crystal & symmetry & theory & ΔE$_f$ [eV per atom] & experimental value \\
\hline
KZn4As2P & P4/mmm & r2SCAN+rVV10 & -0.38 & - \\
Dy2MgSe4 & Fd-3m & DFT-r2SCAN & -1.99 & - \\
cubic Na$_{15}$Pb$_4$ & I$\bar{4}$3d & DFT-r2SCAN & -0.21 & - \\
trigonal Sr$_2$Bi$_2$S$_5$ & P$\bar{3}$m1 & HSE06+D3 & -1.29 & - \\
hexagonal Fe$_5$Si$_3$ & P6$_3$/mcm & DFT-r2SCAN & -0.24 & formation enthalpy -245 kJ/mol, or -0.317 eV/atom (298 K) \\
kesterite-type copper zinc tin sulphide & - & r2SCAN+rVV10 & -0.57 & formation enthalpy -467.6 kJ/mol \\
cubic Ca$_6$RuO$_8$ & Fm$\bar{3}$m & DFT-r2SCAN & -2.83 & - \\
cubic Co$_{21}$B$_6$Sb$_2$ & Fm$\bar{3}$m & DFT-r2SCAN & -0.08 & - \\